Compound & Space group & System & expt. & Theory & Remark & Result \\
\hline
HfNi3Zn4 intermetallic & I4/mmm & - & - & PBEsol+SOC & - & density of states within about 0.2 eV of the Fermi level 0.482 states/eV per atom \\
CaPbSSe & R3m & - & - & PBEsol & - & mean electron effective mass 0.22 electron masses \\
HfRh2Zn intermetallic & P4/mmm & - & - & PBEsol & - & volume 15 Å³ per atom \\
lead tin sulfide PbSnS2 & P63mc & - & PbSnS2 (teallite, GeS type, Pnma): density = 6.501 g/cm³ (298 K, X-ray diffraction) & r2SCAN+rVV10 & - & density 5.387 g/cm³; mean distance to the nearest neighbour 2.666 Å; lattice constant a 3.856 Å; lattice constant c 18.68 Å; mean distance from the Pb site to its 4 nearest neighbours 2.898 Å \\
ZrPd2Zn intermetallic & I4/mmm & - & - & PBEsol & - & lowest optical phonon at the zone centre (negative if imaginary) 129.6 cm⁻¹ \\
barium zirconium arsenide BaZr2As2 & I4/mmm & - & - & PET-MAD-S 1.6 (machine-learned potential) & without LO-TO splitting & highest zone-center phonon frequency 256 cm⁻¹ \\
lithium indium chloride Li2InCl3 & Immm & - & - & r²SCAN & - & volume 22 Å³ per atom \\
SiC & C2/m & - & SiC (3-layer polytype, F-43m): highest zone-centre phonon = 795 cm⁻¹ (Raman) & r²SCAN & without LO-TO splitting & highest zone-center phonon frequency 942 cm⁻¹ \\
B2 CoGa & - & under biaxial strain of +3% in the (111) plane & - & r²SCAN & - & lowest optical phonon at the zone centre (negative if imaginary) 202.2 cm⁻¹ \\
Mg4PdAl & I422 & - & - & PET-OMat-S (machine-learned potential) & without LO-TO splitting & highest zone-center phonon frequency 321 cm⁻¹ \\
Cs2H2FCl3 & Fmm2 & - & - & r²SCAN & - & volume 28 Å³ per atom \\
barium gold arsenide Ba2AuAs & R3m & - & - & MACE-MPA-0 (machine-learned potential) & - & shear modulus (Hill average) 9.74 GPa; Young's modulus (Hill average) 25.63 GPa; elastic constant C11 39.69 GPa; elastic constant C12 19.52 GPa; elastic constant C13 13.81 GPa; elastic constant C33 35.57 GPa \\
calcium lead tin telluride CaPbSn2Te4 & P2/m & - & - & PBEsol & - & lowest optical phonon at the zone centre (negative if imaginary) 30.08 cm⁻¹; mean lattice thermal conductivity at 300 K 1.973 W/(m K); mean lattice thermal conductivity at 300 K with a single isotope of each element 1.987 W/(m K) \\
Mg2NiAu4 & I4/mmm & - & - & PBEsol & - & lowest optical phonon at the zone centre (negative if imaginary) 23.54 cm⁻¹; resistivity from phonons at 300 K (in the basal plane) 12.44 μΩ cm; resistivity from phonons at 300 K (along c) 16.45 μΩ cm; electron-phonon coupling constant λ 0.159; electrons' mean free path at 300 K 19.89 nm \\
Sr2Cu2In intermetallic & Immm & - & - & PBEsol & - & bulk modulus 43 GPa \\
sodium lanthanum telluride NaLaTe2 & R-3m & - & - & PET-OMat-S (machine-learned potential) & - & elastic constant C44 13.03 GPa; Poisson's ratio (Hill average) 0.266; longitudinal speed of sound in a polycrystal 3.042 km/s; transverse speed of sound in a polycrystal 1.719 km/s; elastic Debye temperature 173.7 K \\